Computed values

Within PBE0@PBE, Janus SnSSe (at 1.5 GPa) is found to have a computed smallest direct gap of 2.533 eV.
Within TPSS, RuCoNiSi<sub>6</sub> in #107 (at 1.5 GPa) is found to have a density of states within about 0.2 eV of the Fermi energy of 0.355 states/eV per atom.
ilmenite-type MgSnO<sub>3</sub> was studied in r2SCAN+D3(BJ), where its shear modulus (VRH average) equals 86.81 GPa, its Young's modulus E in the Hill approximation equals 221.4 GPa, its elastic constant C<sub>11</sub> equals 313.6 GPa, its elastic constant C<sub>12</sub> equals 132.3 GPa and its elastic constant C<sub>13</sub> equals 88.33 GPa.
La2Zn17 in R-3m was studied in PET-OMat-S (machine-learned potential), where its formation energy equals -0.27 eV per atom. In experiments on it, the formation enthalpy is -473 kJ/mol (give or take 0.036, at 298 K, by solution calorimetry in tin).
Within DFT-LDA, SrCd<sub>2</sub>As<sub>2</sub> in #164 is found to have a volume per atom of 23.9 Å^3/atom.
Within DFT (PBE), Cd4S3Se in Pmm2 (+1.6% biaxial strain in the (001) plane) is found to have an elastic strain energy of 1.918 meV/atom and an average in-plane stress (tensile positive) of 0.708 GPa.
Within DFT (PBEsol), LaScAl2O6 in R32 is found to have an orientationally averaged effective hole mass (harmonic average) of 0.982 m₀.
Al<sub>2</sub>PAs in #160 was studied in DFT (PBE), where its effective mass of electrons equals 0.33 m₀.